Calculated properties

DFT-PBEsol gives Pb4SSe2Te [Imma, #74] (Imma order with 62% unlike pairs) a heat of formation of -0.46 eV atom⁻¹.

DFT-HSE06 gives Ni5Mn2Sb [I4/mmm, #139] (remark: doubtful: it includes the strain energy of another functional's geometry) a heat of formation of -0.18 eV atom⁻¹.

DFT-r2SCAN predicts that LaCoSiP [P4/nmm, #129] has a heat of formation of -0.97 eV atom⁻¹.

DFT-r2SCAN predicts that BaPd2Al5 [Immm] has a heat of formation of -0.64 eV atom⁻¹.

DFT-PBEsol predicts that Ag2CoSnS4 [I-4] has a heat of formation of -0.25 eV atom⁻¹.

DFT-r2SCAN gives ZrNi2As2 [I4/mmm, #139] a heat of formation of -0.58 eV atom⁻¹.

MACE-MPA-0 (machine-learned potential) predicts that LaMnAl6 [P4/mmm, #123] has a heat of formation of -0.26 eV atom⁻¹.

In experiments on HfPd3 (P63/mmc), the formation enthalpy is -354 kJ/mol, or -0.9172 eV/atom (powder, direct synthesis calorimetry). DFT-r2SCAN gives HfPd3 [Pm-3m, #221] a heat of formation of -0.89 eV atom⁻¹.